DFT results

formula; space group; case; method; result; measured
SrMg2V2O8; R3m; -; PBE0; theoretical E_g (direct) 5.484 eV; -
ordered Mg0.2Hg0.4Zn0.4Te; Imm2; -; SCAN; theoretical band gap E_g 0.4 eV; -
cassiterite (SnO2); -; +3% biaxial strain in the (100) plane; r2SCAN+rVV10; theoretical band gap E_g 1.5 eV; unstrained SnO2 (P42/mnm): band gap 3.6 eV (300 K, optical)
ordered Ta0.5Nb0.5NiSi; Pmn2_1; at 16 GPa; r2SCAN+SOC; density of states within about 0.4 eV of the Fermi energy 0.530 states/eV per atom; -